## gadolinium scandium silicide GdScSi₂ (#38), (010) surface plane, 12.5 Å film
r2SCAN meta-GGA results
remark: doubtful: it includes the strain energy of another functional's geometry
surface energy γ: 1.65 J m-2

## indium gallium aluminum antimonide In₃GaAlSb₅ (#6)
r2SCAN+D3(BJ) results
remark: doubtful: it includes the strain energy of another functional's geometry
ΔH_mix relative to Ga₄AlSb₅ (Cm) and In₄AlSb₅ (Cm): 7.707 meV atom⁻¹

## yttrium scandium indium nitride YSc₂InN₄ (#10)
DFT (PBEsol) results
GH: 125.2 GPa
aggregate Young's modulus Y (VRH): 308.1 GPa
VRH Poisson's ratio: 0.230

## molybdenum ruthenium nitride MoRuN₂ (#194), v_N⁰ defect, 32-atom cell, from the pure elements
PET-MAD-S 1.6 (machine-learned potential) results
E_f: 0.19 eV

## Cd2Zn3Se3Te2 (Cm), P substituting for Se (next to 4 Zn), 1 in 9
DFT (PBE) results
calculated maximum bandgap in the neighbourhood of the Fermi energy: 0.557 eV
calculated energy gap between occupied and unoccupied states: 0.000 eV

## ordered GaTe₀.₅Se₀.₅ (#164), 2D sheet, 1 layer
MS2 results
calculated bandgap energy: 1.56 eV
lab value: GaTe0.5Se0.5 (alloy, monoclinic, C2/m): band gap = 1.8 eV (nanostructure, photoluminescence)

## CaMnAsBi (#119), Ni_Mn defect, under +3% of biaxial strain in the (001) plane (on the ordered crystal's own axes), 1 in 10
HSE06 hybrid DFT results
highest spin magnetic moment among all atomic sites: 4.250 μ_B

## ordered Ga₀.₅Al₀.₅P (#156), v_Ga⁰ defect (site 1 of 3), 36-atom cell, from the pure elements
PET-OMAD-S (machine-learned potential) results
E_f: 4.40 eV

## In₂AlP₂As (#44), v_Al⁰ defect, 30-atom cell, from the pure elements
vdW-DF-cx results
remark: doubtful: it includes the strain energy of another functional's geometry
E_f: 4.23 eV

## barium strontium titanium oxide BaSrTi₂O₆ (#99), v_O⁰ defect (site 3 of 4), 30-atom cell
DFT (PBE) results
remark: doubtful: the moment doesn't fit the electron count, so bands are partly filled on this k-mesh
net magnetic moment of the simulation cell (spin only): 1.412 μ_B
highest spin magnetic moment among all atomic sites: 0.152 μ_B

## (010) orthorhombic Cu₂GeSe₃ surface, 17.8 Å film
DFT (PBE) results
mean distance to the closest neighbouring atom: 2.395 Å
slab thickness d between the centres of the outermost atoms: 16.03 Å
shortest interatomic contact: 2.360 Å

## thorium gallium silicide ThGaSi (#119), (100) surface plane, 6.2 Å film
MACE-MPA-0 (machine-learned potential) results
surface energy γ: 1.20 J m-2

## alpha-Co (#194)
LDA (VWN) results
DOS near EF (about ±0.2 eV): 0.883 states/eV per atom
spin polarization around the Fermi energy: -57.34 %
highest spin magnetic moment among all atomic sites: 1.597 μ_B
lab value: ordered moment = 1.71 μB (powder, for Co)

## ordered Hf₀.₅Ti₀.₅N (#59), v_N⁰ defect (next to 2 Hf and 4 Ti), 32-atom cell
DFT (PBEsol) results
average displacement of first-nearest-neighbor atoms away from the defect site: 0.076 Å
maximum change in position of a host atom: 0.111 Å

## intermetallic Zr₃Ag (#221), Oᵢ⁰ defect, 32-atom cell
r2SCAN meta-GGA results
DOS near EF (about ±0.4 eV): 1.099 states/eV per atom

## intermetallic MoRu (#187), W_Mo defect, 1 in 18
rev-vdW-DF2 results
DOS near EF (about ±0.4 eV): 0.943 states/eV per atom

## Cd2Hg2S3Se (P3m1), (11-20) surface, 4.3 Å film
CHGNet 0.3.0 (machine-learned potential) results
surface energy γ: 0.10 J m-2

## cobalt nickel silicide CoNiSi₄ (#123), Mn_Co defect, 1 in 4
DFT (PBEsol) results
DOS near EF (about ±0.4 eV): 0.295 states/eV per atom

## hcp Tl
DFT (PBE) results
V/N: 31.5 Å^3/atom
lab value: volume = 28.57 Å³/atom (297 K, diffraction)

## In₂AlP₂Sb (#44)
DFT (PBE) results
V/N: 27.5 Å^3/atom

## ordered Sc₀.₇₅In₀.₂₅N (#139)
SevenNet-0+D3(BJ) (machine-learned potential) results
V/N: 11.6 Å^3/atom

## intermetallic Sc₂NiAl₃ (#164)
PET-OMat-S (machine-learned potential) results
GH: 30.46 GPa
aggregate Young's modulus Y (VRH): 81.71 GPa
maximum phonon frequency at Γ (simulation cell): 360.1 cm^-1
VRH Poisson's ratio: 0.341
vL (polycrystal): 5.782 km/s
vt (polycrystal): 2.837 km/s

## (010) SiO₂ surface (#33), 10.6 Å film
r2SCAN meta-GGA results
ionization energy: 8.35 eV
lab value: SiO2 (amorphous): ionisation energy = 9.4 eV

## alpha-Mn-type Re₂₄Ti₅
DFT (PBEsol) results
lattice parameter a: 9.554 Å
lab value: a = 9.595 Å (χ, αMn type, 83 at.% Re)